Simulation summary

crystal; symmetry; theory; remark; result; measured
ThLa₂O₄I₂; I4/mmm; HSE06; -; calculated smallest direct gap 4.83 eV; -
Os₃DyB₂; P6/mmm; r2SCAN; -; "density ρ 15.74 g/cm³; energy relative to competing phases 71 meV/atom; DOS at E_F 0.46 per eV per atom"; -
Nb₂RbCsO₆; R3m; HSE06; -; calculated energy gap 4.36 eV; -
SrAs; R-3m; r2SCAN+rVV10; -; magnetic moment per atom 0.01 μ_B/atom; -
Re₂V; P-3m1; r2SCAN; -; v_F (rms) 6.54 10⁵ m/s; -
K2CuBi; Amm2; r2SCAN+rVV10; -; formation energy per atom -0.29 eV per atom; -
AlLi₂Cl₅; P-1; r2SCAN+rVV10; -; "density ρ 2.12 g/cm³; energy relative to competing phases 17 meV/atom; energy of cohesion 3.68 eV per atom"; -
TiZrN₂; R-3m; PBEsol, quasi-harmonic to first order; -; "PBEsol coefficient of linear thermal expansion (CLTE) at 300 K, averaged over the three axes 7.2 10⁻⁶/K; average α_L (PBEsol, 300–1000 K) 8.6 10⁻⁶/K; GGA-PBEsol mean Grüneisen coefficient at 300 K 1.90"; -
LiWN2; P63/mmc; vdW-DF3-opt2; -; magnetic moment per atom 0.00 μ_B/atom; -
AgBrF₄; C2/m; r2SCAN+rVV10; -; formation energy per atom -1.06 eV per atom; -
AlNa₂KH₆; R3; PBEsol; -; magnetic moment per atom 0.00 μ_B/atom; -
Ru₇As; P-6m2; r2SCAN; -; V/N 13.7 Å^3/atom; -
ZnAuNi; P4mm; r2SCAN; -; "electrical resistivity due to phonon scattering at 300 K along the least resistive direction 7.23 uOhm cm; resistivity anisotropy ρ_max/ρ_min 1.10; Ziman resistivity ρ_e-ph at T = 77 K (r²SCAN) 1.52 uOhm cm; temperature coefficient of the phonon-limited resistivity at 300 K in r2SCAN 0.349 % per K; r2SCAN Drude scattering time τ at 300 K 18.2 fs; r2SCAN plasma frequency 5.91 eV"; -
Br₃Cl₂F₃; Cm; r2SCAN+rVV10; -; formation energy per atom -0.50 eV per atom; -
Ga₂Mg₂O₅; C2/m; r2SCAN; or more; hole effective mass in the heaviest direction 50 mₑ; -
Ca2Zn2Br; P63/mmc; r2SCAN+rVV10; -; V/N 25.3 Å^3/atom; -
SnP2S6; Pnn2; r2SCAN+rVV10; -; magnetic moment per atom 0.00 μ_B/atom; -
wurtzite InAs; -; HSE06; -; "calculated smallest direct gap 0.41 eV; density ρ 5.53 g/cm³; energy relative to competing phases 7 meV/atom"; "InAs (cubic, F-43m): density 5.667 g/cm³ (300 K); InAs (wurtzite, P63mc): band gap 0.44 eV (nanostructure, 300 K, polarized photocurrent spectroscopy)"
InPt₃; I4/mmm; r2SCAN; -; "electrical resistivity due to phonon scattering at 300 K along the least resistive direction 13.05 uOhm cm; resistivity anisotropy ρ_max/ρ_min 1.72; Ziman resistivity ρ_e-ph at T = 77 K (r²SCAN) 3.83 uOhm cm; temperature coefficient of the phonon-limited resistivity at 300 K in r2SCAN 0.343 % per K; r2SCAN Drude scattering time τ at 300 K 9.5 fs; r2SCAN plasma frequency 5.32 eV"; -
KTeS; I-42d; r2SCAN+rVV10; -; formation energy per atom -0.78 eV per atom; -
Mn₂MoB₄; Immm; r2SCAN; -; formation energy per atom -0.45 eV per atom; -
CdAgLuSe₃; P3m1; PBEsol; -; magnetic moment per atom 0.00 μ_B/atom; -
Zn₃Mg₂Li; P6₃/mmc; r2SCAN; -; "flat-surface solar absorptance 21 %; −ε_1/ε_2 at 300 nm 2.53; 300 nm reflectivity 80 %; T_vis (daylight, 10 nm thick film) 14 %; variation of reflectance R with polarisation at 300 nm 6 points"; -
NaAsF₆; I4/m; r2SCAN; -; formation energy per atom -2.58 eV per atom; -